Calculated properties

At the r2SCANh level, Ag2MnSnS4 (I-4) shows a net magnetic moment μ of 0.00 μB/atom.
According to DFT-PBEsol, CoPt2Cu3 (Pmmm) (+1% biaxial strain in the (001) plane) has a net magnetic moment μ of 0.40 μB/atom.
According to HSE12, Fe14AlPb (Cmmm) (on the lattice of Fe14AlGe) has a net magnetic moment μ of 2.38 μB/atom.
At the HSE06+D3(BJ) level, Cu3Nb2S8 (P-3m1) (in the unit cell of Pd3Nb2S8) shows a net magnetic moment μ of 0.23 μB/atom.
At the DFT-HSE06 level, BaEu2Cu6Al3 (C2/m) (biaxially strained by +3.6% in the (010) plane) shows a net magnetic moment μ of 1.27 μB/atom.
According to TPSS, La2CrRu3P4 (P-4m2) has a net magnetic moment μ of 0.29 μB/atom.
At the DFT-PBEsol level, Fe3Co2Ni7 (C2) (+1% biaxial strain in the (001) plane) shows a net magnetic moment μ of 1.31 μB/atom.
At the DFT-HSE06 level, MnIr4Ge6 (I-42m) (remark: not the ground state) shows a net magnetic moment μ of 0.44 μB/atom.
According to DFT-PBEsol, Fe7Cr6 (R-3m) (remark: doubtful) has a net magnetic moment μ of 0.24 μB/atom.
At the SOGGA level, PuPt2 (Fd-3m) shows a net magnetic moment μ of 1.69 μB/atom.
At the TM level, Cs2KNiF6 (Fm-3m) shows a net magnetic moment μ of 0.10 μB/atom.
At the DFT-PBEsol level, FePt6Pd (P4/mmm) shows a net magnetic moment μ of 0.57 μB/atom.
At the DFT-PBEsol level, Ti2MnPt2CoAl2 (C222) (P-4m2 ordering) shows a net magnetic moment μ of 0.14 μB/atom.
At the DFT-r2SCAN level, Mn3P4 (Immm) shows a net magnetic moment μ of 0.69 μB/atom.
At the vdW-DF-C09 level, Co2NiAl (Fm-3m) shows a net magnetic moment μ of 0.55 μB/atom.
According to WC, Co3Ni (P-6m2) (-0.5% biaxial strain in the (0001) plane) has a net magnetic moment μ of 1.38 μB/atom.
At the DFT-PBEsol level, NbVBr6 (Fm-3m) (P = 3 GPa) shows a net magnetic moment μ of 0.23 μB/atom.
At the DFT-r2SCAN level, BaEuCu2Se2F2 (P4mm) (biaxially strained by -1% in the (001) plane) shows a net magnetic moment μ of 0.87 μB/atom.
At the DFT-r2SCAN level, CeFe2Zn3 (P6/mmm) (remark: doubtful) shows a net magnetic moment μ of 0.00 μB/atom.
At the DFT-HSE06 level, UCoGe (P63/mmc) shows a net magnetic moment μ of 0.92 μB/atom. When UCoGe (orthorhombic TiNiSi-type, Pnma) is measured, the saturation moment per atom is 0.01667 μB (single crystal).
According to DFT-PBEsol, FeGe2 (C2/m) has a net magnetic moment μ of 0.12 μB/atom.
At the DFT-HSE06 level, Sr3MnN3 (Cmcm) shows a net magnetic moment μ of 0.00 μB/atom.
According to DFT-r2SCAN, VRu4Ge3 (I4/mmm) has a net magnetic moment μ of 0.11 μB/atom.
According to DFT-r2SCAN, Ca3FeNb2O9 (P-3m1) has a net magnetic moment μ of 0.27 μB/atom.